Experimentally, unstrained NaFeO2 (R-3m) has a saturation moment per atom of 1.25 μB (in a saturating field, pulsed-field magnetization to 25 T). At the AM05 level, NaFeO2 [C2/m] (+0.8% biaxial strain in the (100) plane) shows a net magnetic moment μ of 0.00 μB per atom.
According to GGA-PBEsol, MnMoN₂ [P6̄m2] (under an applied pressure of 9 GPa) has a net magnetic moment μ of 0.00 μB per atom.
As measured, FePt (L1_0, P4/mmm) has a saturation moment per atom of 1.7 μB (approximate value, magnetometry). According to rev-vdW-DF2, FePt (iron platinum) [Pm3̄m] (remark: not the ground state) has a net magnetic moment μ of 1.68 μB per atom.
According to optB88-vdW, MnFe₃ [P4/mmm] has a net magnetic moment μ of 1.77 μB per atom.
According to PBE+U, Fe₃SO₆ [R3] has a net magnetic moment μ of 0.40 μB per atom.
At the GGA-PBE level, HgMnTe₂ [R3m] (remark: not the ground state; doubtful: the smearing may have much effect on the result) shows a net magnetic moment μ of 1.25 μB per atom.
According to PBE+U, GdRh4B4 [P42/nmc] has a net magnetic moment μ of 0.80 μB per atom.
At the GGA-PBE level, Mn₄ZnO₈ [C2/m] (+2.4% (001) biaxial strain, out-of-plane dimension fixed) shows a net magnetic moment μ of 0.15 μB per atom.
At the PBE+U level, Mn₃SbF₁₂ [Im3̄m] shows a net magnetic moment μ of 0.88 μB per atom.
According to GGA-PBEsol, Sb2TiScO6 [Pmm2] has a net magnetic moment μ of 0.06 μB per atom.
According to r²SCAN+D3(BJ), VPtS₄ [P2/m] (under an applied pressure of 0.5 GPa) has a net magnetic moment μ of 0.19 μB per atom.
According to GGA-PBE, LaVO₃ (lanthanum vanadite) [Pnma] (under biaxial strain of +1% in the (001) plane) has a net magnetic moment μ of 0.40 μB per atom.